DFT results

antiperovskite Ti3InN by r2SCAN meta-GGA => density 6.13 g/cm³, energy above competing phases 28 meV/atom, cohesive energy 5.22 eV/atom, states at Fermi level 0.42 per eV per atom [experiment: density 6.15 g/cm³ (cubic, X-ray density)]
MgI2 (#225) by r²SCAN+rVV10 => volume 34.7 Å³/atom [experiment: MgI2 (P-3m1): volume 34.18 Å³/atom (150 K, diffraction)]
K2NiSb2 (Cmcm) by r2SCAN meta-GGA => density 3.77 g/cm³, energy above competing phases 136 meV/atom, cohesive energy 2.62 eV/atom, states at Fermi level 0.54 per eV per atom
GdBeB (P-6m2) by r2SCAN meta-GGA => bulk modulus 107 GPa
chromium jarosite (KCr3(SO4)2(OH)6) by r²SCAN+U => volume 10.0 Å³/atom
Co2O(AsO4) (#15) by r²SCAN+U => volume 11.6 Å³/atom
WCl3 (#167) by a study of an altermagnet's splitting in HSE06 (with r²SCAN+U's k-mesh correction) => mean altermagnetic splitting in HSE06 0.024 eV
NdPbSb2 (#59) by r²SCAN+rVV10 => density 8.00 g/cm³, energy above competing phases 29 meV/atom, states at Fermi level 0.25 per eV per atom
BaFe4O7 (#149) by r²SCAN+U => volume 13.3 Å³/atom [experiment: BaFe4O7 (P63/m): volume 13.27 Å³/atom (diffraction)]
SrMn2P2F (#139) by r2SCAN meta-GGA => density 4.13 g/cm³, energy above competing phases 38 meV/atom, cohesive energy 4.31 eV/atom, states at Fermi level 0.06 per eV per atom
Sr2SiS4 (P21/m) by r²SCAN+rVV10 => density 3.26 g/cm³, cohesive energy 4.84 eV/atom [experiment: density 3.18 g/cm³ (monoclinic, direct density measurement)]
PbSnS2 (#26) by r2SCAN meta-GGA => density 6.21 g/cm³, energy above competing phases -1 meV/atom, cohesive energy 3.57 eV/atom [experiment: PbSnS2 (teallite, Pnma): density 6.36 g/cm³ (measured specific gravity)]
Y2NCl3 (#72) by r²SCAN+rVV10 => volume 21.3 Å³/atom [experiment: Y2NCl3 (C2/m): volume 21.86 Å³/atom (diffraction)]
Na3Lu4AgO8 (#166) by HSE06 hybrid DFT => formation energy -2.71 eV/atom
KPN2 (#122) by r2SCAN meta-GGA => density 3.29 g/cm³
Cs4Au3I13 (#204) by r²SCAN+rVV10 => magnetic moment 0.00 μB/atom